{"compound": "Cu3Pd", "space_group": "R-3m", "observed": "Cu3Pd (P4/mmm): volume 12.50 Å³/atom (diffraction)", "method": "HSE", "volume per atom [Å³/atom]": 13}
{"compound": "trigonal BaSrSeSO8", "space_group": "P3m1", "system": "+0.5% biaxial strain in the (10-10) plane", "method": "r²SCAN", "volume per atom [Å³/atom]": 18}
{"compound": "monoclinic BaBiO3", "space_group": "C2/m", "observed": "volume 16.51 Å³/atom (diffraction)", "method": "SevenNet-0 (machine-learned potential)", "volume per atom [Å³/atom]": 17}
{"compound": "orthorhombic Rb2TeS2", "space_group": "Cmc21", "system": "+1% biaxial strain in the (001) plane", "method": "GGA-PBEsol", "volume per atom [Å³/atom]": 31}
{"compound": "orthorhombic CaCuZn", "space_group": "Imma", "method": "DFT-LDA", "volume per atom [Å³/atom]": 17}
{"compound": "tetragonal Ca2Li2SeTeF2", "space_group": "P4mm", "method": "vdW-DF", "volume per atom [Å³/atom]": 20}
{"compound": "SiGe3C6", "space_group": "Cm", "method": "GFN1-xTB (tight binding)", "volume per atom [Å³/atom]": 11}
{"compound": "tetragonal ordered Zn0.5Cd0.25Hg0.25S", "space_group": "P-42m", "method": "HSE", "volume per atom [Å³/atom]": 23}
{"compound": "orthorhombic C3S2", "space_group": "Cmce", "system": "at 0.5 GPa", "method": "optPBE-vdW", "volume per atom [Å³/atom]": 21}
{"compound": "monoclinic RbVCl6", "space_group": "C2/m", "method": "GGA-PBEsol", "remark": "doubtful", "volume per atom [Å³/atom]": 28}
{"compound": "trigonal ordered Na0.5Li0.5BeSb", "space_group": "P-3m1", "method": "HSE", "volume per atom [Å³/atom]": 20}
{"compound": "tetragonal YScV2O8", "space_group": "I-4", "method": "GGA-PBEsol", "volume per atom [Å³/atom]": 11}
{"compound": "monoclinic TiS2", "space_group": "P21/c", "observed": "TiS2 (C2/m): volume 39.12 Å³/atom (diffraction)", "method": "optB88-vdW", "volume per atom [Å³/atom]": 18}
{"compound": "trigonal ordered In0.25Ga0.75P0.75Sb0.25", "space_group": "P3m1", "method": "PET-MAD-S 1.6 (machine-learned potential)", "volume per atom [Å³/atom]": 24}
{"compound": "tetragonal Ta2AgCu", "space_group": "P4mm", "method": "PET-MAD-S 1.6 (machine-learned potential)", "volume per atom [Å³/atom]": 16}
{"compound": "monoclinic As4SOSe4", "space_group": "Cm", "method": "rVV10", "volume per atom [Å³/atom]": 24}